Crystal  Space group  System  Theory  Remark  Result  experimental value
MgY2ScP  P4/mmm  -  SevenNet-0 (machine-learned potential)  -  bulk modulus 56 GPa  -
Zn4NiSc  P-6m2  -  r2SCAN  -  volume 14.8 Å³ per atom  -
Sn2AlAg3Sr6  C2  ε = +2% along [001], all other strain components zero  SevenNet-0 (machine-learned potential)  -  lowest optical phonon at the zone centre (negative if imaginary) 44.47 cm⁻¹  -
CuCs3F6  P-1  P = 6 GPa  PBEsol+DMFT  -  largest lasting moment of a d shell in the paramagnet 1.794 μB; largest instantaneous moment of a d shell 1.842 μB  -
Mg2PbGeBi4  I-4  -  SCAN+rVV10  -  density of states within about 0.2 eV of the Fermi level 0.080 states/eV per atom  -
Ag5ZnHf6  Cmm2  -  PBEsol  -  lowest optical phonon at the zone centre (negative if imaginary) 50.59 cm⁻¹  -
CdSnS2  P4/mmm  -  mBEEF  doubtful: it includes the strain energy of another functional's geometry  formation energy -0.42 eV per atom  -
Zr2TiN  Immm  -  PBEsol  -  volume 16.5 Å³ per atom  -
PtRhTa  Imm2  -  PBEsol  -  lowest optical phonon at the zone centre (negative if imaginary) 106.2 cm⁻¹; electron-phonon coupling constant λ 0.499; electrons' mean free path at 300 K 6.245 nm  -
Ga2O3  Pbcn  +1% uniaxial strain along [001]  HSE06  -  lowest optical phonon at the zone centre (negative if imaginary) 137.4 cm⁻¹  -
Sn2ZnMgAs4  I-4  -  r2SCAN  -  calculated smallest direct gap 0.604 eV  -
AlGaSrS4  P4/nbm  -  optB88-vdW  -  volume 23.8 Å³ per atom  -
Au4SrP2  R-3m  -  PBEsol  -  bulk modulus 89 GPa  -
Sn2LaBaO6  Fm-3m  -  HSE06  without LO-TO splitting  highest zone-center phonon 576 cm⁻¹  -
InAsO4  I41/amd  -  SevenNet-0 (machine-learned potential)  -  shear modulus (Hill average) 50.05 GPa; Young's modulus (Hill average) 132.7 GPa; elastic constant C11 182.2 GPa; elastic constant C12 57.42 GPa; elastic constant C13 104.0 GPa; elastic constant C33 323.9 GPa  -
geikielite (TiMgO3)  -  +1% biaxial strain parallel to (11-20)  r2SCAN  without LO-TO splitting  highest zone-center phonon 710 cm⁻¹  unstrained TiMgO3 (R-3): highest zone-centre phonon = 714 cm⁻¹ (powder, 293 K, Raman spectroscopy)